Calculated properties

[MACE-MPA-0 (machine-learned potential)] ZnSiO3 [C2/m]: volume per atom = 9.7 Å³/atom; vs experiment: ZnSiO3 (C2/c): volume 11.05 Å³/atom (diffraction)
[r2SCAN meta-GGA] Mg4Bi2O9 [P-3c1] (remark: doubtful: it includes the strain energy of another functional's geometry): heat of formation = -2.03 eV/atom
[DFT (PBEsol)] In3GaO6 [R32], +0.75% biaxial strain in the (10-10) plane: out-of-plane strain ε⊥ for the (10-10) orientation = -0.662 %
[DFT (PBE)] CaCd2Sb2 [P-3m1]: Hill-averaged shear modulus GH = 19.17 GPa, VRH Young's modulus = 49.47 GPa, single-crystal elastic constant C11 = 72.81 GPa, single-crystal elastic constant C12 = 28.51 GPa, single-crystal elastic constant C13 = 22.64 GPa, single-crystal elastic constant C33 = 62.71 GPa
[MACE-MPA-0 (machine-learned potential)] ordered Cd0.8Zn0.2Te [Cm]: lowest optical-branch frequency at the BZ center (negative for an imaginary mode) = 31.28 cm^-1
[r2SCAN meta-GGA] Ge1 S2 [P6222]: ρ = 2.594 g/cm³, average nearest-neighbour interatomic distance = 2.236 Å, cell length a = 6.521 Å, lattice parameter c = 7.131 Å, average S-site bond length (2 nearest neighbors) = 2.236 Å; vs experiment: Ge1 S2 (orthorhombic, Fdd2): density 2.94 g/cm³ (single crystal)
[DFT (PBE)] hexagonal MoP, -0.8% [11-20] uniaxial strain: density of electronic states g(E) within roughly 0.2 eV on either side of the Fermi level = 0.396 states/eV per atom, Fermi-surface average of vF = 6.116 10⁵ m/s, total energy per atom referenced to zero strain = 0.844 meV atom⁻¹, stress along the uniaxial loading direction (positive for tension) = -2.261 GPa
[rev-vdW-DF2] Li2TaNbO6 [R3]: directionally averaged hole effective mass (harmonic mean) = 1.844 mₑ
[HSE06@PBE] Cd1 S1 Se1 Zn1 [P3m1], (0001) plane strained biaxially by -2%: calculated smallest direct gap = 1.247 eV; vs experiment: Cd0.5Zn0.5S0.5Se0.5 (wurtzite, P63mc): band gap 2.45 eV (film, 300 K, optical transmission)
[MACE-MPA-0+D3(BJ) (machine-learned potential)] Mg2TiGeO6 [R3], +3.6% biaxial strain in the (0001) plane: volume per atom = 10.6 Å³/atom
[GFN1-xTB (tight binding)] SnSi5Ge6 [P3m1]: volume per atom = 23.9 Å³/atom
[LAK] Al2 Hf1 O6 Pb1 [P4/mmm] (remark: doubtful): directionally averaged hole effective mass (harmonic mean) = 2.453 mₑ